When MgCuO2 (space group R-3m) is calculated with LDA, the D(EF) is 0.911 states/eV per atom, the mean magnitude of the group velocity on the Fermi surface is 1.323 10⁵ m/s, the spin polarization near the Fermi level is -99.99 % and the highest spin moment of any atom is 0.585 μB.
When SnSi3O8 (space group C2) is calculated with PBE, the formation enthalpy is -2.3 eV atom⁻¹.
When alpha-ditantalum carbide (space group P3̄m1) (-2% equibiaxial strain in (0001)) is calculated with PBE (remark: without LO-TO splitting), the highest phonon wavenumber at q = 0 (without LO–TO splitting) is 674 cm^-1.
When a sheet of CaCl2 (-1.5% uniaxial strain in its plane, at right angles to a shortest lattice vector) is calculated with PBEsol, the energy difference ΔE with respect to the unstrained lattice is 0.825 meV/atom and the uniaxial stress (tension positive) is -0.366 N/m.
When Al3PAs2 (space group P3m1) (on the lattice of Ga3PAs2) is calculated with rSCAN, the computed minimum direct band gap is 2.717 eV.
We ran rev-vdW-DF2 on Sn₄S₂SeTe (space group Pm) and found that its average volume per atom is 28 A^3/atom.
We ran SevenNet-l3i5 (machine-learned potential) on HfSnGe₂O₈ (space group Cmm2) and found that its Hill-averaged shear modulus GH is 103.2 GPa, its Young's modulus E in the Hill approximation is 263.1 GPa, its νH is 0.275, its isotropic aggregate VP is 6.871 km s⁻¹, its transverse elastic wave velocity in the polycrystal is 3.826 km s⁻¹ and its θD from the mean sound velocity is 566.9 K.
We ran r²SCAN on TaMoCSi (space group R3m) (+1.6% equibiaxial strain in (0001)) and found that its average volume per atom is 14 A^3/atom.
When Ta2CS (space group R-3m) (-3.6% biaxial strain in the (10-10) plane, other dimensions held) is calculated with PBEsol, the computed energy band gap is 0.0 eV.
We ran AM05 on LiTa₂O₅ (space group Cmcm) and found that its near-Fermi-level density of states (DOS, window half-width ≈ 0.4 eV) is 0.107 states/eV per atom.
We ran r2SCAN+SOC on TaNb₆C₇ (space group R3̄m) (in the unit cell of TaNb₆N₇) and found that its near-Fermi-level density of states (DOS, window half-width ≈ 0.4 eV) is 0.338 states/eV per atom.
We ran PET-OMat-S (machine-learned potential) on Li₂MnFeO₄ (space group P2) (-1% equibiaxial strain in (001)) and found that its average volume per atom is 9 A^3/atom.
When SnGe (space group F-43m) is calculated with PET-OMAD-S (machine-learned potential), the average volume per atom is 29 A^3/atom.
We ran PBE on IrNiSi4 (space group R-3m) (remark: doubtful: it includes the strain energy of another functional's geometry) and found that its formation enthalpy is -0.4 eV atom⁻¹.
When W₂MoC₃ (space group P6̄m2) ([112̄0] axis strained uniaxially by +2%) is calculated with MS2, the near-Fermi-level density of states (DOS, window half-width ≈ 0.2 eV) is 0.174 states/eV per atom.
When Sr₃NiFe₂O₆ (space group P4/mmm) is calculated with SevenNet-l3i5 (machine-learned potential) (remark: without LO-TO splitting), the highest phonon wavenumber at q = 0 (without LO–TO splitting) is 406 cm^-1.
As measured, MgO (rock salt, Fm-3m) has a band gap of 7.83 eV. We ran r²SCAN on wurtzite magnesium monoxide and found that its computed minimum direct band gap is 4.090 eV.
We ran PBEsol on Rb₄PtPdF₁₂ (space group R3̄m) (-2.4% equibiaxial strain in (0001)) and found that its computed minimum direct band gap is 1.479 eV.
Experiment gives ZrN (Fm-3m) a shear modulus of 160 GPa, a Young's modulus of 500 GPa (cubic), a C11 of 471 GPa (rock salt) and a C12 of 88 GPa (295 K, neutron scattering). When rocksalt zirconium(III) nitride is calculated with PBE, the near-Fermi-level density of states (DOS, window half-width ≈ 0.2 eV) is 0.337 states/eV per atom, the mean magnitude of the group velocity on the Fermi surface is 10.17 10⁵ m/s, the Hill-averaged shear modulus GH is 146.5 GPa, the Young's modulus E in the Hill approximation is 367.6 GPa, the second-order elastic constant C11 is 525.2 GPa and the second-order elastic constant C12 is 112.3 GPa.
When SiC (3C zinc blende, F-43m) is measured, the bulk modulus is 237 GPa (powder XRD in diamond anvil cell). When SiC (carborundum) (space group Imm2) is calculated with GFN1-xTB (tight binding), the bulk elastic modulus is 187 GPa.
When BaMnPSb (space group I4/mmm) is calculated with PBEsol, the formation enthalpy is -0.7 eV atom⁻¹.
We ran PBE+U on Na₂CrV₃O₈ (space group P1) and found that its highest spin moment of any atom is 3.650 μB.
When Ta2NbWMo2 (space group Cmm2) is calculated with PBE, the near-Fermi-level density of states (DOS, window half-width ≈ 0.2 eV) is 0.689 states/eV per atom.
When FePtNi₆ (space group P4/mmm) (+4.5% equibiaxial strain in (001)) is calculated with PBEsol, the strain along the (001) plane normal is -5.794 %.